Simulation summary

Calculations on tetragonal Ta₂Nb₂CN₃ in P4/mmm, tetragonal (P = 4 GPa) with r2SCAN yield a lattice constant a of 4.408 Å, a lattice constant c of 4.404 Å, a density of 11.68 g/cm³, a mean distance to the nearest neighbour of 2.202 Å, a shortest distance from Ta to its first shell of neighbours of 2.202 Å and a longest distance from Ta to its first shell of neighbours of 2.204 Å.

Calculations on trigonal ordered Sn₀.₃₇₅Ge₀.₃₇₅Si₀.₂₅ in P3m1, trigonal with PBE yield a lattice constant a of 4.251 Å, a lattice constant c of 13.98 Å, a density of 4.781 g/cm³ and a mean distance to the nearest neighbour of 2.535 Å.

Calculations on tetragonal ordered Fe₂Sb₀.₅As₀.₅ in P4mm, tetragonal ((110)-plane biaxial strain: -1.2%) with PBEsol yield a lattice constant a of 3.733 Å, a lattice constant c of 5.788 Å, a density of 8.652 g/cm³, a mean distance to the nearest neighbour of 2.433 Å, a shortest distance from Fe to its first shell of neighbours of 2.403 Å and a longest distance from Fe to its first shell of neighbours of 2.672 Å.

Calculations on AgInW2O8 in P2/c (-0.8% biaxial strain in the (001) plane) with r2SCAN yield a lattice constant a of 10.18 Å, a lattice constant b of 5.798 Å, a lattice constant c of 5.093 Å, a density of 7.938 g/cm³, a mean distance to the nearest neighbour of 1.907 Å and a shortest distance from W to its first shell of neighbours of 1.744 Å. In the lab, AgInW2O8 (P2/c) shows a = 10.44, b = 5.87, c = 5.07 Å (crystal structure determination, on the paper's own axes).